compound; symmetry; system; method; remark; result; lab value
rhombohedral RuNi2AgAl4; R-3m; +3.6% isotropic strain within the (0001) plane; PET-OMat-S (machine-learned potential); -; volume 14.1 Å³/atom; -
rocksalt ScS; Fm-3m; -; LDA; -; "density of states within about 0.2 eV of the Fermi level 0.479 states/eV per atom; mean Fermi velocity 7.830 10⁵ m/s; shear modulus (Hill average) 66.22 GPa; Young's modulus (Hill average) 168.6 GPa; elastic constant C11 304.6 GPa; elastic constant C12 33.42 GPa"; -
trigonal Mo3VS5Se3; P3m1; -; PBE+D3(BJ); -; "density of states within about 0.4 eV of the Fermi level 0.154 states/eV per atom; spin polarisation near the Fermi level -20.29 %; largest spin moment on one atom 0.715 μB"; -
tetragonal RuNiCoAl2; I4mm; -; PBE; -; "density 6.998 g/cm³; mean distance to the nearest neighbour 2.483 Å; lattice constant a 3.092 Å; lattice constant c 13.54 Å; mean distance from the Co site to its 14 nearest neighbours 2.727 Å"; -
trigonal ordered Sn0.2Si0.8C; P3m1; -; LDA; -; theoretical smallest direct gap 2.383 eV; -
trigonal Ta5Cr3Al2C6; P3m1; +3% isotropic strain within the (0001) plane; PBEsol; -; net moment 0.32 μB/atom; -
MgPbO2; P4mm; -; LDA; doubtful: it includes the strain energy of another functional's geometry; energy of formation -1.76 eV/atom; -
tetragonal Ni2PtPd; I4/mmm; -; PBE; -; "density 13.08 g/cm³; mean distance to the nearest neighbour 2.635 Å; lattice constant a 3.838 Å; lattice constant c 7.222 Å; mean distance from the Ni site to its 12 nearest neighbours 2.661 Å"; -
cubic BaSnO3; Pm-3m; uniaxially strained by -0.5% along [001]; revPBE; -; theoretical smallest direct gap 0.975 eV; unstrained BaSnO3 (cubic perovskite, Pm-3m): smallest direct gap = 3.57 eV (single crystal, 300 K, STEM-EELS)
cubic Be2Ta; Fd-3m; -; r²SCAN+SOC; -; volume 11.5 Å³/atom; -
monoclinic FeCoB2; P21/m; -; MACE-MPA-0 (machine-learned potential); -; volume 7.8 Å³/atom; -
β-FeB; -; -1% isotropic strain within the (001) plane; PBE; -; "lattice constant a 5.389 Å; lattice constant b 2.918 Å; lattice constant c 4.037 Å; density 6.974 g/cm³; mean distance to the nearest neighbour 1.957 Å; shortest distance from B to its first shell of neighbours 1.784 Å"; "FeB (Pnma): a = 5.51, b = 2.95, c = 4.06 Å (powder, room-temperature XRD, on the paper's own axes); unstrained FeB (Pnma): density = 6.75 g/cm³"
InScSTe2; -; 2D slab, +1% in-plane biaxial strain; PBEsol; -; "energy relative to the unstrained cell 1.560 meV/atom; mean in-plane stress, positive in tension 1.043 N/m"; -
orthorhombic Ag3P; Pmm2; -; rSCAN; doubtful: it includes the strain energy of another functional's geometry; energy of formation 0.24 eV/atom; -
columbite-type SnO2; -; -; HSE06; -; theoretical band gap 3.03 eV; SnO2 (Pbcn): band gap = 3.74 eV (film, optical transmission)
β-Zn2V2O7; C2/m; +2% isotropic strain within the (010) plane; PBE+U; -; theoretical smallest direct gap 2.484 eV; -